Calculated properties

Calculations on FRb3Te (No. 221) (biaxial ε∥ = +1%, (001) plane) with r²SCAN (remark: without LO-TO splitting) yield a highest-frequency Γ mode without LO–TO splitting of 195 cm^-1. With PET-OMat-S (machine-learned potential), we obtain for Ge3Si5Sn2 (No. 160) (under an applied pressure of 1 GPa) (remark: without LO-TO splitting) a highest-frequency Γ mode without LO–TO splitting of 476 cm^-1. With PBEsol, we obtain for L21 Co2MnSi (biaxial ε∥ = -1%, (001) plane) (remark: without LO-TO splitting) a highest-frequency Γ mode without LO–TO splitting of 332 cm^-1. Calculations on NV3 (No. 182) with PET-OMat-S (machine-learned potential) (remark: without LO-TO splitting) yield a highest-frequency Γ mode without LO–TO splitting of 666 cm^-1. With r²SCAN, we obtain for CaMg2Sb2 (P-3m1) (remark: without LO-TO splitting) a highest-frequency Γ mode without LO–TO splitting of 252 cm^-1. With r²SCAN, we obtain for C4MoTi4W (No. 6) (biaxial ε∥ = -0.75%, (001) plane) (remark: without LO-TO splitting) a highest-frequency Γ mode without LO–TO splitting of 722 cm^-1. Calculations on Nb2O6Pb (No. 12) with PBEsol (remark: without LO-TO splitting) yield a highest-frequency Γ mode without LO–TO splitting of 819 cm^-1. With r²SCAN, we obtain for AgCaCuSi2 (No. 119) (under an applied pressure of 1.5 GPa) (remark: without LO-TO splitting) a highest-frequency Γ mode without LO–TO splitting of 448 cm^-1. With SevenNet-0 (machine-learned potential), we obtain for Au2PdZn2 (No. 166) (under an applied pressure of 6 GPa) (remark: without LO-TO splitting) a highest-frequency Γ mode without LO–TO splitting of 160 cm^-1. Calculations on CLaMo2Si2 (No. 123) (ε = +2.4% along [110], all other strain components zero) with r²SCAN (remark: without LO-TO splitting) yield a highest-frequency Γ mode without LO–TO splitting of 473 cm^-1. Calculations on CdHgSe4Zn2 (No. 156) ([11-20], [1-100] shear strain component = +6.75%) with PBEsol (remark: without LO-TO splitting) yield a highest-frequency Γ mode without LO–TO splitting of 224 cm^-1. With HSE06, we obtain for Cu2O3Pb (No. 65) (remark: without LO-TO splitting) a highest-frequency Γ mode without LO–TO splitting of 582 cm^-1. Calculations on HfO4Sn (No. 15) (biaxial ε∥ = +1.5%, (100) plane) with r²SCAN (remark: without LO-TO splitting) yield a highest-frequency Γ mode without LO–TO splitting of 716 cm^-1. With PET-MAD-S 1.6 (machine-learned potential), we obtain for Re3Si4 (No. 139) (remark: without LO-TO splitting) a highest-frequency Γ mode without LO–TO splitting of 420 cm^-1. With PBEsol, we obtain for MgGa2SiN4 (I-42m) (-3% biaxial strain in the (001) plane) (remark: without LO-TO splitting) a highest-frequency Γ mode without LO–TO splitting of 816 cm^-1. Calculations on CsCl-type MnPd (biaxial ε∥ = +2%, (110) plane) with r²SCAN (remark: not the ground state; without LO-TO splitting) yield a highest-frequency Γ mode without LO–TO splitting of 211 cm^-1. Calculations on Cd2HgS5Zn2 (No. 160) with PET-OMAD-S+D3(BJ) (machine-learned potential) (remark: without LO-TO splitting) yield a highest-frequency Γ mode without LO–TO splitting of 345 cm^-1. Calculations on SSe2Sn4Te (No. 65) with r²SCAN (remark: without LO-TO splitting) yield a highest-frequency Γ mode without LO–TO splitting of 157 cm^-1. With PBEsol, we obtain for FeNb2NiSn2 (No. 122) (remark: without LO-TO splitting) a highest-frequency Γ mode without LO–TO splitting of 290 cm^-1. Calculations on GeRhTa (No. 216) with PET-OMat-S (machine-learned potential) (remark: without LO-TO splitting) yield a highest-frequency Γ mode without LO–TO splitting of 227 cm^-1. With rVV10, we obtain for Se5TeTi3 (No. 156) (remark: without LO-TO splitting) a highest-frequency Γ mode without LO–TO splitting of 296 cm^-1. Calculations on zinc blende InSb (No. 216) (under an applied pressure of 1 GPa) with PBEsol (remark: without LO-TO splitting) yield a highest-frequency Γ mode without LO–TO splitting of 178 cm^-1. When InSb (zincblende, F-43m) at ambient pressure is measured, the highest zone-centre phonon is 179.6 cm⁻¹ (300 K, polarized micro-Raman). With PBEsol, we obtain for perite BiClO2Pb (remark: without LO-TO splitting) a highest-frequency Γ mode without LO–TO splitting of 526 cm^-1. Calculations on CoGe (No. 191) with HSE06 (remark: without LO-TO splitting) yield a highest-frequency Γ mode without LO–TO splitting of 388 cm^-1.